Formula	Symmetry	System	Functional	Remark	Result	lab value
La-Pd compound LaPd₅	F4̄3m	-	r²SCAN	-	formation energy per atom -0.5 eV atom⁻¹	-
Ru2Pt4CoCu	C222	-	GGA-PBEsol	without LO-TO splitting	ω_max(Γ) 241 1/cm	-
C₁₄H₁₆Cu₂N₈S₄	P1̄	under an applied pressure of 2 GPa	r2SCAN+D3(BJ)	without LO-TO splitting	ω_max(Γ) 3593 1/cm	-
Sn₄Si₃ (tin silicide)	R3m	-	r²SCAN	-	a-axis length 4.300 Å; c-axis length 74.26 Å; ρ 4.685 g/cm3; mean NN distance 2.597 Å; shortest bond length from Sn to its first coordination sphere 2.599 Å; longest Sn–X distance (X = first-shell neighbor) 2.829 Å	-
Ca1 N2 O8 Zr1	P3̄	-	HSE	-	calculated band gap Eg 4.9 eV	-
MgCdSe₂ (magnesium cadmium selenide)	Amm2	ε_biax = +1% in the (100) plane	DD-r2SCANH	-	calculated Eg^dir 2.878 eV; median optical transition energy 7.163 eV	-
Ge1 S4 Sc5 Se1	C2/m	ε_biax = +3.6% in the (010) plane	MACE-MPA-0 (machine-learned potential)	-	volume 21 Å^3/atom	-
CH₃F	P2₁/c	-	PET-OMat-S+D3(BJ) (machine-learned potential)	-	volume 9 Å^3/atom	-
Hg4 Pb1 Se1 Te4	Imm2	-	GGA-PBEsol	doubtful	mean high-frequency relative permittivity 13.85; directionally averaged long-wavelength refractive index 3.722	-
CrPd8	I4/mmm	spins ferromagnetic	GGA-PBEsol	-	volume 14 Å^3/atom	-
calcite-type iron(III) borate	-	-	r²SCAN	doubtful	effective mass of electrons 3.70 m_0	-
C22H12S4	P-1	at 1 GPa	SCC-DFTB+LJ (tight binding)	-	calculated Eg^dir 1.706 eV	-
Pb1 Se1 Te1 Zn1	Cc	-	LDA	doubtful: it includes the strain energy of another functional's geometry	formation energy per atom -0.4 eV atom⁻¹	-
NbTa3Co7Cu	P3m1	+3% shear strain between [1-100] and [0001]	GGA-PBEsol	-	calculated band gap Eg 0.0 eV	-
C₂H₆N₁₀O₂	P1̄	ε_biax = -1% in the (001) plane	HSE06+D3	-	volume 9 Å^3/atom	unstrained C2H6N10O2 (P-1): volume = 8.77 Å³/atom (298 K, diffraction)
C₁₆H₁₁N₃	P1̄	under an applied pressure of 4 GPa	rVV10	doubtful: the cell isn't fully relaxed	volume 8 Å^3/atom	C16H11N3 (P-1) at ambient pressure: volume = 9.89 Å³/atom (293 K, diffraction)